{"formula": "RuCo2NiSi8", "sg": "Cm", "xc": "DFT-LDA", "density of states within about 0.4 eV of the Fermi energy [states/eV per atom]": 0.359}
{"formula": "Li12Mn4SO11", "sg": "Amm2", "case": "(010) plane strained biaxially by +1%", "xc": "GGA-PBEsol", "remark": "not the ground state", "volume [A^3/atom]": 10.6}
{"formula": "PdAuSn8", "sg": "C222", "xc": "PET-OMat-S (machine-learned potential)", "volume [A^3/atom]": 25.7}
{"formula": "Ag3Pt3Si2", "sg": "Pmmm", "xc": "GGA-PBE", "remark": "doubtful: it includes the strain energy of another functional's geometry", "enthalpy of formation [eV/atom]": -0.03}
{"formula": "Hf3V2N5", "sg": "R-3m", "xc": "GGA-PBEsol", "volume [A^3/atom]": 10.2}
{"formula": "Hf4TiSi5", "sg": "Immm", "xc": "GGA-PBEsol", "density of states within about 0.2 eV of the Fermi energy [states/eV per atom]": 0.249}
{"formula": "Pd6SiGe2", "sg": "P-6", "xc": "GGA-PBEsol", "volume [A^3/atom]": 14.5}
{"formula": "CuZnH2", "sg": "P4/mmm", "xc": "r²SCAN", "D_calc [g/cm^3]": 6.329, "average nearest-neighbor distance [Å]": 1.916, "lattice parameter along the a axis [Å]": 3.619, "unit cell dimension c [Å]": 2.624, "mean bond length between the Cu site and its 8 nearest neighbours [Å]": 2.235}
{"formula": "Rb6BiAs", "sg": "P4/mmm", "case": "1.5 GPa", "xc": "r2SCAN+D4+SOC", "computed minimum direct energy gap [eV]": 0.507}
{"formula": "BeSO4", "sg": "I-4", "case": "under uniaxial strain of -3% in the [110] direction, other dimensions fixed", "xc": "GGA-PBEsol", "lowest zone-centre optic mode frequency (negative when imaginary) [cm-1]": 173.7, "average high-frequency dielectric constant": 2.456, "polarization-averaged long-wavelength refractive index": 1.567}
{"formula": "As4SeS", "sg": "Pc", "xc": "vdW-DF-cx", "density of states within about 0.4 eV of the Fermi energy [states/eV per atom]": 0.383}
{"formula": "NaLi2Bi3S6", "sg": "C2/m", "case": "(010) plane strained biaxially by +3%", "xc": "GGA-PBE", "remark": "doubtful", "directionally averaged hole effective mass (harmonic mean) [m0]": 0.648}
{"formula": "ZrNbIr2", "sg": "Amm2", "xc": "rSCAN", "density of states within about 0.2 eV of the Fermi energy [states/eV per atom]": 0.583, "Fermi velocity averaged over the Fermi surface [10⁵ m/s]": 4.125}
{"formula": "AlZrCN", "sg": "P4/mmm", "case": "(001) plane strained biaxially by -1.5%", "xc": "PET-OMAD-S (machine-learned potential)", "volume [A^3/atom]": 10.8}
{"formula": "InGa3SeS3", "sg": "P3m1", "xc": "GW (G₀W₀@PBE)", "computed minimum direct energy gap [eV]": 2.071}
{"formula": "RbFeF3", "sg": "Pm-3m", "xc": "GGA-PBE", "remark": "not the ground state", "largest local spin magnetic moment μ_spin [μ_B]": 3.485, "measured": "ordered moment = 4.6 μB (for Fe)"}
{"formula": "NbWC", "sg": "P3m1", "case": "-0.5% uniaxial deformation along [11-20]", "xc": "GGA-PBEsol", "density of states within about 0.2 eV of the Fermi energy [states/eV per atom]": 0.358, "Fermi velocity averaged over the Fermi surface [10⁵ m/s]": 6.355, "strain energy Es [meV atom⁻¹]": 0.481, "uniaxial stress (+ tensile, − compressive) [GPa]": -2.152}
{"formula": "Ga2AlSb3", "sg": "I-4m2", "xc": "DFT-LDA", "lowest zone-centre optic mode frequency (negative when imaginary) [cm-1]": 53.58}
{"formula": "zinc-blende GaAs", "sg": "F-43m", "xc": "PBE+D3", "volume [A^3/atom]": 23.8, "measured": "volume = 22.59 Å³/atom (diffraction)"}
{"formula": "Sc4AlN5", "sg": "R-3m", "xc": "GGA-PBEsol", "remark": "without LO-TO splitting", "highest Γ-point phonon frequency [cm-1]": 691}
{"formula": "fcc Co", "xc": "r²SCAN", "net spin moment [μB per atom]": 1.84, "measured": "net moment = 1.75 μB/atom (extrapolated to 0 K, by extrapolation from cubic alloys)"}
{"formula": "CrNiAs", "sg": "P-62m", "xc": "GGA-PBE", "volume [A^3/atom]": 13.5, "measured": "volume = 13.09 Å³/atom (diffraction)"}
{"formula": "InGa2AlP4", "sg": "Pm", "xc": "GGA-PBE", "directionally averaged hole effective mass (harmonic mean) [m0]": 0.220}
{"formula": "CuCrS2", "sg": "R3m", "case": "(0001) plane strained biaxially by +3%", "xc": "GGA-PBEsol", "remark": "without LO-TO splitting", "highest Γ-point phonon frequency [cm-1]": 395}